Calculated properties

hexagonal HfN (10-10) (P63/mmc), 10.8-Å-thick slab by PBE => electron work function 3.13 eV; vs expt.: HfN (Fm-3m): work function = 3.7 eV
GaSe, neutral Ga vacancy in a sheet, 36-atom cell, Se-rich by PBEsol+D3 (remark: doubtful) => E_f 1.69 eV
SnSi2O6 (C2), N substituting for O (site 2 of 3), 1 in 24 by r2SCANh (remark: doubtful) => calculated largest eigenvalue gap in the neighborhood of the Fermi level 2.307 eV
MoO3-II, sheet, 2-layer stack by r²SCAN => orientationally averaged effective hole mass (harmonic average) 1.161 m_e
MgTa2O6 (P42/mnm), (001) surface, 18.4 Å film by HSE06@PBE => EA 4.04 eV
AlB2P3 (P3m1), neutral B-on-P antisite (next to 4 B), 24-atom cell by PBE => calculated HOMO-LUMO gap 0.000 eV
monoclinic Cd3ZnTeSSe2 (Cm) by Stillinger-Weber (force field) => VRH shear modulus G 30.32 GPa, polycrystalline Young's modulus (Hill) 77.29 GPa, Γ-point frequency of the computational cell's topmost phonon branch 387.9 cm-1, formation energy referenced to the Cmm2 phases of Cd3ZnS2Se2 and Cd3ZnTe2Se2 11.70 meV per atom
orthorhombic CaMgSi (Pnma) by PBEsol => atomic volume 22.3 Å³/atom; vs expt.: volume = 22.68 Å³/atom (100 K, diffraction)
orthorhombic ScZrGa2Ge2 (Amm2) by PBEsol => lowest optical-branch frequency at the BZ center (negative for an imaginary mode) 106.7 cm-1
orthorhombic Zn5S2Se2Te (100) (Imm2), 4.0-Å-thick slab by PBE (remark: doubtful: it includes the strain energy of another functional's geometry) => surface energy 0.34 J m-2
tetragonal Li2AgF6 (100) (P42/mnm), 9.5-Å-thick slab by PBEsol => EA 8.53 eV
rhombohedral Al2CS (R3m), substitutional P on the C site, -3.6% biaxial strain in the (0001) plane (indexed on the ordered cell), 1 in 7 by PBEsol+D3 (remark: doubtful: it includes the strain energy of another functional's geometry) => energy of substitution -0.24 eV
monoclinic GeSiN2O (010) (Cm), 9.0-Å-thick slab by PBE+D3(BJ) (remark: doubtful: it includes the strain energy of another functional's geometry) => surface energy 2.03 J m-2
monoclinic TaP4 (C2/c) by PBEsol => E_f -0.38 eV per atom
hexagonal HfMoN2 (11-20) (P-6m2), 5.4-Å-thick slab by PBE => electronic density of states near the Fermi level (within about 0.2 eV) 0.237 states/eV per atom
Bi2S2Se (P2/m) by optB88-vdW => me* 0.15 m_e
GaAl4As5 (R3m), Ge substituting for As (site 2 of 5), 1 in 15 by r²SCAN (remark: doubtful: it includes the strain energy of another functional's geometry) => energy of substitution 2.18 eV
monoclinic V2PAsS6 (Cm), sheet, layer number N = 1 by LDA (remark: doubtful: it includes the strain energy of another functional's geometry) => E_f -0.58 eV per atom
cubic Al (110) (Fm-3m), 14.2-Å-thick slab by WC => surface energy 1.12 J m-2; vs expt.: Al (Fm-3m): mean surface energy = 1.12 J/m²
PtPd, (101) film, roughly 14 Å in thickness, a {111} face of the cubic parent, outermost platinum substituted with ruthenium by PBEsol => ⟨dNN⟩ 2.668 Å, thickness t measured between outermost atomic centres 11.32 Å, dNN between a substituted site and the rest of the film 2.563 Å
monoclinic InGaAl2SbAs3 (Pm), substitutional Si on the Sb site, substituted fraction x = 1/4 by RPBE (remark: doubtful: it includes the strain energy of another functional's geometry) => energy of substitution 0.57 eV
fcc Co by PBEsol => net magnetization 1.60 μB per atom; vs expt.: saturation moment per atom = 1.7 μB (fcc, bulk phase value)
monoclinic Sn2Ge5Si5 (Pm) by PBEsol => a 7.015 Å, lattice parameter b 4.052 Å, length of lattice vector c 9.912 Å
MnP-type PdGe (010) (Pnma), 5.3-Å-thick slab by PBEsol => ⟨dNN⟩ 2.458 Å, vertical distance between the film's topmost and bottommost nuclei 3.352 Å, shortest nearest-neighbor distance 2.455 Å
orthorhombic MgInAl2Si2 (Pmn21) by BLYP => electronic density of states near the Fermi level (within about 0.4 eV) 0.328 states/eV per atom
hexagonal Sc3Al (P63/mmc) by r²SCAN => electronic density of states near the Fermi level (within about 0.4 eV) 1.235 states/eV per atom
triclinic Al3Ga5Te2Se2S4 (P1) by r²SCAN (remark: doubtful: it includes the strain energy of another functional's geometry) => formation energy referenced to the Pm phases of Al4TeSeS2 and Ga4TeSeS2 -24.36 meV per atom
body-centered cubic Au (110), 11.5-Å-thick slab by LDA (remark: doubtful: it includes the strain energy of another functional's geometry) => surface energy 1.17 J m-2; vs expt.: Au (Fm-3m): mean surface energy = 1.4 J/m² (solid-vapor)
orthorhombic TiSi2O6 (C222), neutral Si-site vacancy, 36-atom supercell, referenced to the pure elements by SevenNet-l3i5+D3(BJ) (machine-learned potential) => E_f 13.12 eV
monoclinic Ge2SiN4 (010) (P21/m), 7.6-Å-thick slab by LDA => calculated min. direct gap 0.941 eV
BeSnAs2 (R3m), (11-20) surface, 4.0 Å film by LDA => ionisation energy 5.41 eV
hexagonal Mg2PCl (P-6m2) by PBE0@PBE => calculated min. direct gap 2.745 eV